First-principles data

Task: estimate the DFT-PBEsol result for Sc1 Sn2 V1 [Pmn21, #31] (ferromagnetic).
Answer: a 4.242 Å, unit-cell parameter b 7.078 Å, c lattice constant 5.477 Å, density 6.731 g/cc and average nearest-neighbor distance 2.754 Å

Q: What does DFT-PBE give for Cu1 Ni3 [I4/mmm, #139] (-3% strain applied along the [110] axis)?
A: The a is 3.493 Å, the c lattice constant is 7.201 Å, the density is 9.059 g/cc, the average nearest-neighbor distance is 2.434 Å, the minimum first-shell coordination distance d_min of Ni is 2.434 Å and the longest center-to-vertex distance in the Ni coordination polyhedron is 2.508 Å.

Task: estimate the DFT-PBEsol result for Cd1 Cu2 O4 Sn1 [P-3m1, #164].
Answer: a 3.412 Å, c lattice constant 11.49 Å, density 6.052 g/cc, average nearest-neighbor distance 1.900 Å, minimum first-shell coordination distance d_min of O 1.753 Å and longest center-to-vertex distance in the O coordination polyhedron 1.851 Å

Task: estimate the DFT (r2SCAN) result for ordered W0.5Mo0.5O3 [Imma, #74] (biaxial ε_∥ = -1.5%, (001) plane).
Answer: a 7.374 Å, unit-cell parameter b 7.375 Å, c lattice constant 8.198 Å, density 5.598 g/cc, average nearest-neighbor distance 1.799 Å and minimum first-shell coordination distance d_min of W 1.733 Å

Q: What does DFT (LDA) give for Cs1 Hg1 Sb1 Se3 [Cmc21, #36] (biaxial ε_∥ = -1%, (100) plane)?
A: The a is 4.246 Å, the unit-cell parameter b is 15.09 Å, the c lattice constant is 10.99 Å, the density is 6.528 g/cc, the average nearest-neighbor distance is 2.777 Å and the minimum first-shell coordination distance d_min of Cs is 3.491 Å.

Q: What does PBE+D3(BJ) give for Ir1 O4 Pt1 [P-3m1, #164] (biaxial ε_∥ = -1.6%, (0001) plane)?
A: The a is 3.094 Å, the c lattice constant is 8.518 Å, the density is 10.61 g/cc, the average nearest-neighbor distance is 2.025 Å, the minimum first-shell coordination distance d_min of O is 2.015 Å and the longest center-to-vertex distance in the O coordination polyhedron is 2.034 Å.

Q: What does DFT (r2SCAN) give for a sheet of WMoSe3Te?
A: The a is 3.375 Å, the unit-cell parameter b is 5.843 Å, the average nearest-neighbor distance is 2.564 Å and the geometric thickness (center to center of the outermost atoms) is 3.531 Å.

Task: estimate the DFT-PBEsol result for Al4 Cu3 Ni1 [P4/mmm, #123] (biaxial ε_∥ = +0.75%, (110) plane).
Answer: a 2.938 Å, c lattice constant 11.76 Å, density 5.845 g/cc, average nearest-neighbor distance 2.520 Å, minimum first-shell coordination distance d_min of Al 2.482 Å and longest center-to-vertex distance in the Al coordination polyhedron 3.002 Å

Q: What does DFT-PBE give for C1 Ge5 Si6 [P3m1, #156] (at 6 GPa)?
A: The a is 3.759 Å, the c lattice constant is 18.53 Å, the density is 3.982 g/cc, the average nearest-neighbor distance is 2.252 Å, the minimum first-shell coordination distance d_min of Si is 1.890 Å and the longest center-to-vertex distance in the Si coordination polyhedron is 2.369 Å.

Task: estimate the DFT-PBEsol result for HgGeSe2 [Pmn21] (+1.2% biaxial strain in the (001) plane).
Answer: a 3.963 Å, unit-cell parameter b 4.615 Å, c lattice constant 10.46 Å, density 7.486 g/cc, average nearest-neighbor distance 2.483 Å and minimum first-shell coordination distance d_min of Se 2.413 Å

Q: What does DFT (r2SCAN) give for vacancy-ordered double perovskite Cs2SnCl6 [Fm-3m]?
A: The a is 10.48 Å, the density is 3.446 g/cc, the average nearest-neighbor distance is 2.733 Å, the minimum first-shell coordination distance d_min of Cs is 3.709 Å and the longest center-to-vertex distance in the Cs coordination polyhedron is 3.709 Å.
In experiments on it, a = 10.37 Å (K2PtCl6 type (J1_1)).

Q: What does PBE+D3(BJ) give for W2Mo2Se7Te [Pm] (+2% biaxial strain in the (001) plane)?
A: The a is 5.836 Å, the unit-cell parameter b is 3.373 Å, the c lattice constant is 12.81 Å, the density is 8.162 g/cc, the average nearest-neighbor distance is 2.560 Å and the minimum first-shell coordination distance d_min of Mo is 2.543 Å.

Q: What does DFT-PBE give for monoclinic BaBiO3 [C2/m]?
A: The a is 10.74 Å, the unit-cell parameter b is 6.216 Å, the c lattice constant is 6.262 Å, the density is 7.673 g/cc, the average nearest-neighbor distance is 2.286 Å and the β (conventional cell) is 125.3 °.
As measured, it has a = 6.182, b = 6.136, c = 8.663 Å (monoclinic distorted perovskite, ceramic, 300 K, X-ray powder diffraction, on the paper's own axes). As measured, BaBiO3 (orthorhombic) has a density of 7.88 g/cm³.

Task: estimate the DFT-PBE result for ordered Ge0.125Si0.875 [P-43m, #215] (+2% strain applied along the [111] axis).
Answer: a 5.524 Å, density 2.653 g/cc, average nearest-neighbor distance 2.381 Å, minimum first-shell coordination distance d_min of Ge 2.414 Å, longest center-to-vertex distance in the Ge coordination polyhedron 2.439 Å and average transverse strain -0.314 %

Task: estimate the DFT-PBE result for ordered Ge0.625Si0.375 [P3m1, #156] (at 2 GPa).
Answer: a 3.950 Å, c lattice constant 12.97 Å, density 4.237 g/cc, average nearest-neighbor distance 2.412 Å, minimum first-shell coordination distance d_min of Ge 2.398 Å and longest center-to-vertex distance in the Ge coordination polyhedron 2.469 Å

Task: estimate the DFT-PBE result for Ga4 N1 P3 [Cm, #8].
Answer: a 13.82 Å, unit-cell parameter b 3.734 Å, c lattice constant 6.442 Å, density 4.351 g/cc, average nearest-neighbor distance 2.189 Å and β (conventional cell) 117.7 °

Task: estimate the DFT-PBE result for ordered Zr0.25Hf0.75Si [Pmm2, #25] (at 9 GPa).
Answer: a 3.837 Å, unit-cell parameter b 7.599 Å, c lattice constant 4.542 Å, density 9.265 g/cc, average nearest-neighbor distance 2.697 Å and minimum first-shell coordination distance d_min of Si 2.694 Å

Task: estimate the PBE+D3(BJ) result for demicheleite-(Cl) (BiSCl) (+2% strain applied along the [010] axis).
Answer: a 7.759 Å, unit-cell parameter b 4.067 Å, c lattice constant 9.618 Å, density 6.050 g/cc, average nearest-neighbor distance 2.725 Å and minimum first-shell coordination distance d_min of S 2.627 Å
Experimentally, BiSCl (Pnma) has a = 7.7, b = 4, c = 9.87 Å (diffraction, on the paper's own axes). Experimentally, unstrained BiSCl (Pnma) has a density of 6.04 g/cm³ (298 K, X-ray).

Task: estimate the DFT-PBE result for Al2 La1 O6 Y1 [I-42m, #121] (biaxial ε_∥ = +1.5%, (001) plane).
Answer: a 5.397 Å, c lattice constant 7.519 Å, density 5.728 g/cc, average nearest-neighbor distance 2.015 Å, minimum first-shell coordination distance d_min of Y 2.350 Å and longest center-to-vertex distance in the Y coordination polyhedron 2.350 Å

Q: What does DFT-PBEsol give for ordered Hf0.25Zr0.75O2 [Pmmm, #47]?
A: The a is 3.577 Å, the unit-cell parameter b is 5.058 Å, the c lattice constant is 7.154 Å, the density is 7.444 g/cc and the average nearest-neighbor distance is 2.186 Å.

Task: estimate the DFT-PBEsol result for Ge2 N4 Si1 [P21/m, #11].
Answer: a 7.879 Å, unit-cell parameter b 3.022 Å, c lattice constant 7.911 Å, density 4.650 g/cc, average nearest-neighbor distance 1.777 Å and β (conventional cell) 119.6 °

Task: estimate the DFT-PBEsol result for C4 Hf1 Y1 [Pmmm, #47].
Answer: a 2.733 Å, unit-cell parameter b 3.615 Å, c lattice constant 6.120 Å, density 8.664 g/cc, average nearest-neighbor distance 1.887 Å and minimum first-shell coordination distance d_min of Y 2.724 Å

Task: estimate the DFT (r2SCAN) result for GaAl5P3As3 [P3m1] (at 2 GPa).
Answer: a 3.911 Å, c lattice constant 19.16 Å, density 3.417 g/cc, average nearest-neighbor distance 2.378 Å, minimum first-shell coordination distance d_min of Al 2.351 Å and longest center-to-vertex distance in the Al coordination polyhedron 2.436 Å

Task: estimate the DFT-PBEsol result for CrB-type NiB (+1.5% strain applied along the [001] axis).
Answer: a 2.864 Å, unit-cell parameter b 7.298 Å, c lattice constant 3.014 Å, density 7.327 g/cc, average nearest-neighbor distance 1.943 Å and minimum first-shell coordination distance d_min of B 1.803 Å
When NiB (Cmcm) is measured, a = 2.925, b = 7.396, c = 2.966 Å (diffraction, on the paper's own axes). When unstrained NiB (CrB type, Cmcm) is measured, the density is 7.13 g/cm³.

Q: What does DFT-PBEsol give for Pb3Se2Te [P-3m1]?
A: The a is 4.390 Å, the c lattice constant is 10.76 Å, the density is 8.386 g/cc, the average nearest-neighbor distance is 3.083 Å, the minimum first-shell coordination distance d_min of Se is 3.059 Å and the longest center-to-vertex distance in the Se coordination polyhedron is 3.064 Å.

Task: estimate the DFT-PBEsol result for Nb5CN4 [P-6m2] (at 6 GPa).
Answer: a 2.933 Å, c lattice constant 14.18 Å, density 8.372 g/cc, average nearest-neighbor distance 2.197 Å, minimum first-shell coordination distance d_min of N 2.186 Å and longest center-to-vertex distance in the N coordination polyhedron 2.238 Å

Task: estimate the DFT-PBEsol result for Ag1 F4 Fe1 [Cmmm, #65] (-0.5% strain applied along the [100] axis).
Answer: a 7.269 Å, unit-cell parameter b 7.408 Å, c lattice constant 3.134 Å, density 4.717 g/cc, average nearest-neighbor distance 2.006 Å and minimum first-shell coordination distance d_min of Fe 1.885 Å

Q: What does DFT (r2SCAN) give for ordered Ta0.75Nb0.25NO [Cm, #8]?
A: The a is 13.07 Å, the unit-cell parameter b is 3.862 Å, the c lattice constant is 6.741 Å, the density is 7.741 g/cc, the average nearest-neighbor distance is 1.944 Å and the β (conventional cell) is 107.7 °.

Task: estimate the DFT (LDA) result for La1 O3 Y1 [P-3m1, #164] (biaxial ε_∥ = +0.8%, (0001) plane).
Answer: a 3.782 Å, c lattice constant 11.55 Å, density 6.404 g/cc, average nearest-neighbor distance 2.315 Å, minimum first-shell coordination distance d_min of La 2.293 Å and longest center-to-vertex distance in the La coordination polyhedron 2.638 Å

Task: estimate the DFT-PBEsol result for L12 ScIn3 (-3.6% strain applied along the [111] axis).
Answer: a 4.436 Å, density 7.418 g/cc, average nearest-neighbor distance 3.087 Å, minimum first-shell coordination distance d_min of In 3.087 Å, longest center-to-vertex distance in the In coordination polyhedron 3.186 Å and average transverse strain 1.124 %
As measured, unstrained ScIn3 (Pm-3m) has a = 4.46 Å (diffraction).

Q: What does DFT-PBE give for rutile GeO2 [P42/mnm, #136] (biaxial ε_∥ = +1.5%, (001) plane)?
A: The a is 4.553 Å, the c lattice constant is 2.883 Å, the density is 5.813 g/cc, the average nearest-neighbor distance is 1.897 Å, the minimum first-shell coordination distance d_min of Ge is 1.897 Å and the longest center-to-vertex distance in the Ge coordination polyhedron is 1.987 Å.
Experimentally, unstrained GeO2 (P42/mnm) has a = 4.407, c = 2.862 Å (diffraction). Experimentally, unstrained GeO2 (α, tetragonal, P42/mnm) has a density of 6.239 g/cm³ (293 K).

Q: What does DFT-PBEsol give for Ag2 Mn1 S4 Sn1 [I-42m, #121]?
A: The a is 5.563 Å, the c lattice constant is 11.65 Å, the density is 4.768 g/cc, the average nearest-neighbor distance is 2.409 Å, the minimum first-shell coordination distance d_min of Ag is 2.493 Å and the longest center-to-vertex distance in the Ag coordination polyhedron is 2.493 Å.
When Ag2 Mn1 S4 Sn1 (agmantinite, orthorhombic, Pmn21) is measured, the density is 4.574 g/cm³ (natural mineral, from X-ray cell).